Li2PbGeS4 in I-42m by GGA-PBE => cell length a 6.541 Å, c 7.986 Å; vs experimental value: a = 6.522, c = 7.76 Å (tetragonal, 173 K)
CuAu-I-type platinum manganese by PBE+D3 (remark: in its own antiferromagnetic order) => magnetic moment per atom 0.0 μB per atom
C15 NdIr2 by HSE06 hybrid DFT => ΔE_f -0.8 eV per atom; vs experimental value: formation enthalpy = -203 kJ/mol (give or take 0.016, by direct synthesis calorimetry)
Tl2Hg3Se4 in C2/c, no. 15 by optB88-vdW => cell length a 12.245 Å, unit-cell edge length b 7.058 Å, c 13.581 Å, angle β between lattice vectors a and c 116.58 °
KAsSe2 in Cc, no. 9 by r2SCAN+D3 => ΔE_f -0.7 eV per atom
alpha-silver gallium oxide in R-3m, no. 166 by PBE0 => elastic modulus C33 447 GPa, elastic modulus C44 13.7 GPa, elastic modulus C66 80.6 GPa
BiVO2(SeO3)2 in P21/c, no. 14 by vdW-DF-cx => cell length a 6.777 Å, unit-cell edge length b 7.143 Å, c 27.048 Å, angle β between lattice vectors a and c 90.42 °
Na2WO4 in Fd-3m by SCAN => calculated lowest direct bandgap 5.79 eV
cubic rubidium borohydride in F-43m, no. 216 by revTPSS => elastic modulus C33 27.6 GPa, elastic modulus C44 5.7 GPa, elastic modulus C66 5.7 GPa
Tl2TeBr6 in P4/mnc, no. 128 by r2SCAN meta-GGA => cell length a 7.407 Å, c 11.128 Å; vs experimental value: a = 7.468 Å (X-ray powder diffraction)
Bi12GeO20 in I23, no. 197 by revTPSS => volume per atom 16 A^3/atom; vs experimental value: volume = 15.82 Å³/atom (diffraction)
CaZn2 in Imma, no. 74 by MS2 => shear modulus (isotropic average) 28.1 GPa, polycrystalline Young's modulus E 71.2 GPa, polycrystalline Poisson's ratio ν 0.267, elastic modulus C11 116 GPa, elastic modulus C12 15.5 GPa, elastic modulus C13 38.5 GPa
NaCl-type strontium sulfide by PBE+D3 => static dielectric constant ε_0 11; vs experimental value: static permittivity = 9.4
calcium carbide (CaC2) in I4/mmm, no. 139 by BLYP => ΔE_f -0.2 eV per atom; vs experimental value: formation enthalpy = -59.1 kJ/mol (298 K)
rock-salt SrSe in Fm-3m by revPBE+D3 => elastic modulus C33 111 GPa, elastic modulus C44 20.3 GPa, elastic modulus C66 20.3 GPa
gray arsenic by MS2 => cell length a 3.759 Å, c 10.276 Å; vs experimental value: a = 3.76, c = 10.548 Å (trigonal)
Au2HfAl in Fm-3m, no. 225 by revPBE => cell length a 6.656 Å; vs experimental value: a = 6.55 Å (Cu2AlMn type, from two-phase alloy of this nominal composition, X-ray powder diffraction)
rock-salt zirconium carbide in Fm-3m, no. 225 by vdW-DF3-opt2 => speed of sound for longitudinal waves 8.28 km/s, v_T 5.03 km/s, Debye temperature T_D 705 K; vs experimental value: longitudinal speed of sound = 8.24 km/s (298 K), Debye temperature = 649 K (NaCl type, calorimetric)
Mn3Sn in P63/mmc, no. 194 by LAK => m_spin(Mn) 4.03 μB; vs experimental value: ordered moment = 3 μB (for Mn, by neutron diffraction)
Pt2Al3 in P-3m1 by r2SCAN+rVV10, corrected for spin-orbit coupling => ΔE_f -1.0 eV per atom; vs experimental value: formation enthalpy = -475 kJ/mol (quoted from the de Boer and Pretorius compilations)
neodymium orthoferrite perovskite by PBE+D3 => volume per atom 12 A^3/atom; vs experimental value: volume = 11.82 Å³/atom (293 K, diffraction)
KFeO2 in Pbca by revPBE => ΔE_f -1.4 eV per atom; vs experimental value: formation enthalpy = -691 kJ/mol, or -1.79 eV/atom (298 K, thermochemical tables)
lead tetraborate (PbB4O7) in Pmn21, no. 31 by revPBE => cell length a 11.045 Å, unit-cell edge length b 4.533 Å, c 4.322 Å; vs experimental value: a = 10.86, b = 4.463, c = 4.251 Å (293 K, diffraction, on the paper's own axes)
hydrogen trititanate (Ti3O5(OH)2) in C2/m, no. 12 by r2SCAN+D3 => ΔE_f -2.7 eV per atom